Calculated properties

| compound | symmetry | case | functional | remark | result | expt. |
|---|---|---|---|---|---|---|
| HfTiNbGa | P4mm, #99 | - | HSE06 | - | lowest optical phonon at the zone centre (negative if imaginary) 126.7 cm⁻¹ | - |
| ScPt6In | P4/mmm, #123 | - | r2SCAN | - | resistivity from phonons at 300 K (in the basal plane) 17.14 μΩ cm; resistivity from phonons at 300 K (along c) 19.80 μΩ cm; electron-phonon coupling constant λ 0.312; electrons' mean free path at 300 K 8.387 nm | - |
| Ba3Hg2Cd2As4 | P-3m1, #164 | - | PBEsol | - | volume 28.0 Å³/atom | - |
| CdY2Ag | P4/mmm, #123 | -2.4% (001) biaxial strain | PBEsol | - | density of states within about 0.2 eV of the Fermi level 0.966 states/eV per atom; mean Fermi velocity 3.017 10⁵ m/s; energy relative to the unstrained cell 4.184 meV/atom; mean in-plane stress, positive in tension -1.004 GPa | - |
| La3YO | Pm-3m, #221 | external pressure of 2 GPa | MACE-MPA-0 (machine-learned potential) | without LO-TO splitting | highest zone-center phonon frequency 276 cm-1 | - |
| Ba2SH2 | P-3m1 | at 6 GPa | PBEsol | - | static dielectric constant 9.7 | - |
| GaAlAs2 | P2/m, #10 | same cell size and shape as GaAlP2 | M06-2X | - | computed band gap 2.57 eV | - |
| LaY2NC2 | P-3m1 | +2% biaxial strain in the (0001) plane | r²SCAN-L | - | density of states within about 0.2 eV of the Fermi level 1.077 states/eV per atom; energy relative to the unstrained cell 8.907 meV/atom; mean in-plane stress, positive in tension 4.403 GPa | - |
| MgCd2HgSe4 | I-42m, #121 | - | PET-OMAD-S (machine-learned potential) | - | elastic constant C44 20.66 GPa; Poisson's ratio (Hill average) 0.370; longitudinal speed of sound in a polycrystal 3.442 km/s; transverse speed of sound in a polycrystal 1.563 km/s; elastic Debye temperature 173.3 K | - |
| MgHgZnCdTe4 | Cm, #8 | -2% (010) biaxial strain | PBEsol+D3 | - | volume 31.7 Å³/atom | - |
| B3PAsSb | Imm2 | - | OFR2 | - | hole mass (harmonic mean over directions) 0.237 m_e | - |
| MgTaNi2 | Fm-3m, #225 | - | BEEF-vdW | - | volume 14.3 Å³/atom | - |
| Ti6Nb3NiPd2 | Cmmm, #65 | - | WC | - | density of states within about 0.4 eV of the Fermi level 1.060 states/eV per atom | - |
| lithia | Fm-3m, #225 | applied [001]–[110] shear of +2.25% | optB88-vdW | - | energy relative to the unstrained cell 0.757 meV/atom; shear stress 1.295 GPa | - |
| Li2BaCaP2 | P-3m1, #164 | - | MACE-MPA-0 (machine-learned potential) | - | shear modulus (Hill average) 29.62 GPa; Young's modulus (Hill average) 73.66 GPa; elastic constant C11 96.77 GPa; elastic constant C12 25.63 GPa; elastic constant C13 33.29 GPa; elastic constant C33 60.34 GPa | - |
| Si2Cl | R-3m, #166 | - | rev-vdW-DF2 | - | lowest optical phonon at the zone centre (negative if imaginary) 69.85 cm⁻¹; mean lattice thermal conductivity at 300 K 9.428 W/(m K); lattice thermal conductivity across the c axis at 300 K 13.67 W/(m K); mean lattice thermal conductivity at 300 K with a single isotope of each element 9.714 W/(m K) | - |
| TiNbGe2Si2 | F222 | - | BEEF-vdW | - | density of states within about 0.2 eV of the Fermi level 0.304 states/eV per atom | - |
| Be3Zn2SeTe4 | R3m | - | PBEsol | - | lowest optical phonon at the zone centre (negative if imaginary) 37.20 cm⁻¹ | - |
| AlBN2 | P3m1 | at 2.5 GPa | PET-OMat-S (machine-learned potential) | - | mean lattice thermal conductivity at 300 K 24.73 W/(m K); lattice thermal conductivity across the c axis at 300 K 19.19 W/(m K); lattice thermal conductivity along the c axis at 300 K 35.81 W/(m K); mean lattice thermal conductivity at 300 K with a single isotope of each element 24.94 W/(m K) | - |
| oP10-chromium tetraboride | - | - | PBEsol | - | lattice constant a 4.683 Å; lattice constant b 5.448 Å; lattice constant c 2.826 Å; density 4.387 g/cm³; mean distance to the nearest neighbour 1.787 Å | a = 4.747, b = 5.48, c = 2.868 Å (single crystal, single-crystal X-ray diffraction, on the paper's own axes), density 4.25 g/cm³ (orthorhombic) |
| VRu2Zn | Fm-3m, #225 | external pressure of 10 GPa | HSE06 | without LO-TO splitting | highest zone-center phonon frequency 259 cm-1 | - |
| Ba2CdO3 | P-3m1 | - | LDA | doubtful: it includes the strain energy of another functional's geometry | formation energy -2.19 eV/atom | - |
| BaAg5 | F-43m, #216 | - | PBEsol | - | Poisson's ratio (Hill average) 0.376; longitudinal speed of sound in a polycrystal 3.284 km/s; transverse speed of sound in a polycrystal 1.463 km/s; elastic Debye temperature 178.3 K | - |
| YScGe2O7 | C2, #5 | - | LDA (VWN) | - | computed band gap 4.03 eV | - |